First-principles data

We ran DFT (PBEsol) on the (100) face of tetragonal MnSr₂O₃F (P4/nmm, tetragonal) (3.8 Å thin film) (remark: not the ground state) and found that its magnetic moment is 0.57 Bohr magnetons per atom.
We ran GW (G₀W₀@r2SCAN) on Hg substituting for Cd in BeCd2O3 (Cmc21) (1 in 16) and found that its computed width of the largest electronic gap close to EF is 1.694 eV and its computed HOMO-LUMO gap is 1.694 eV.
When triclinic Al₂Ga₄PSb₃As₂ (P1, triclinic) is calculated with HSE12s (remark: doubtful: it includes the strain energy of another functional's geometry), the ΔE_mix vs. R3 Ga₄Al₂PAs₅ and R3 Ga₄Al₂PSb₅ is 21.01 meV/atom.
When a Sn_Zr center in a sheet of Zr₂Hf₃Se₁₀ (1 out of 4) is calculated with DFT (PBEsol), the computed HOMO-LUMO gap is 0.158 eV.
We ran DFT (r2SCAN) on trigonal AlCo₂Si₂ (P3̄m1, trigonal) and found that its D(E) averaged from about 0.4 eV below to about 0.4 eV above EF is 0.335 states/eV per atom.
We ran hybrid DFT (HSE06) on the (010) face of orthorhombic InNa₅O₄ (Pmmn, orthorhombic) (3.8 Å thin film) and found that its surface energy is 0.78 J m-2.
We ran DFT (PBEsol) on the (110) surface of W4Mo3 (C2/m) (8.6 Å film) and found that its work function Φ is 4.61 eV.
We ran DFT (r2SCAN) on the (11-20) surface of KClF2 (R-3m) (8.6 Å film) and found that its ionisation energy is 6.83 eV.
We ran hybrid DFT (HSE06) on Sn3O4 (P21/c) and found that its computed width of the largest electronic gap close to EF is 2.484 eV and its computed HOMO-LUMO gap is 2.484 eV. As measured, Sn3O4 (P21/c) has a band gap of 2.61 eV (nanostructure, diffuse reflectance).
We ran hybrid DFT (HSE06) on a Pᵢ (q = 0) center in orthorhombic In₈P₇As (Pmmm, orthorhombic) (relative to the pure elements, supercell of 32 atoms) (remark: doubtful: it includes the strain energy of another functional's geometry) and found that its formation enthalpy is 0.34 eV.
When SnGe3CSi7 (Cm) is calculated with DFT (PBEsol), the formation energy is 0.21 eV atom⁻¹.
We ran DFT (LDA) on monoclinic RuMoTa₄C₂N₄ (Cm, monoclinic) (remark: doubtful: it includes the strain energy of another functional's geometry) and found that its formation energy is -0.65 eV atom⁻¹.
We ran DFT (PBEsol) on monoclinic Sn₂AgAs₃ (Cc, monoclinic) and found that its shortest interatomic distance is 2.512 Å.
We ran hybrid DFT (HSE06) on the (110) surface of Zr2Ta2Rh (I4/mmm) (4.7 Å film) and found that its D(E) averaged from about 0.2 eV below to about 0.2 eV above EF is 0.970 states/eV per atom.
When the (010) surface of LaY5As6 (C2/m) (6.2 Å film) is calculated with optB88-vdW, the D(E) averaged from about 0.2 eV below to about 0.2 eV above EF is 0.497 states/eV per atom.
We ran DFT (r2SCAN) on a F_B center (site 2 of 6) in monoclinic Na₃B₂₀ (P2/m, monoclinic) (1 out of 40) and found that its ΔE_sub is 0.68 eV.